First-principles data

Compound  Symmetry  Case  Method  Remark  Highest zone-center phonon frequency [cm⁻¹]  measured
HfZrTi$_{2}$O$_{8}$  Cm  -3% uniaxial strain along [010], other dimensions held  r2SCAN  without LO-TO splitting  880  -
zinc-blende InAs  F-43m  -2% biaxial strain in the (001) plane  PET-OMat-S (machine-learned potential)  without LO-TO splitting  206  unstrained InAs (F-43m): highest zone-centre phonon = 215 cm⁻¹ (polycrystal, far-infrared reflectivity)
KLaInTaO$_{6}$  P4mm  -  MACE-MPA-0 (machine-learned potential)  without LO-TO splitting  763  -
AlCd$_{2}$  I4/mmm  on the lattice of AlAu2  MACE-MPA-0 (machine-learned potential)  without LO-TO splitting  291  -
WC-type NbN  -  +1% uniaxial strain along [1-100]  PET-MAD-S 1.6 (machine-learned potential)  without LO-TO splitting  514  -
cubic antiperovskite Ba3NSb  Pm-3m  -  PBE  without LO-TO splitting  111  -
Hf5Al2C3  R-3m  -  SevenNet-0 (machine-learned potential)  without LO-TO splitting  587  -
alpha-SnSe  -  -0.8% biaxial strain in the (100) plane  LDA  without LO-TO splitting  181  -
hexagonal close-packed Ni  -  -  LDA  without LO-TO splitting  317  -
Bi$_{2}$O$_{2}$S  I4/mmm  -  PBE  without LO-TO splitting  447  -
ordered In$_{1.5}$Al$_{0.5}$O$_{3}$  R3  -  PBEsol  without LO-TO splitting  628  -
AgO  P4$_{2}$/mmc  -  PET-OMAD-S (machine-learned potential)  without LO-TO splitting  483  -
ZrTaSi2  Pm  -  MACE-MPA-0 (machine-learned potential)  without LO-TO splitting  412  -
YPdZnAl  F$\bar{4}$3m  on the lattice of ScPdZnAl  PBE  without LO-TO splitting  256  -
B1 InN  -  +2.4% biaxial strain in the (001) plane, other dimensions held  GFN1-xTB (tight binding)  without LO-TO splitting  271  InN (F-43m): highest zone-centre phonon = 457 cm⁻¹ (film, Raman scattering)
Li$_{4}$Co$_{4}$PAs$_{3}$  Amm2  -  MACE-MPA-0 (machine-learned potential)  without LO-TO splitting  330  -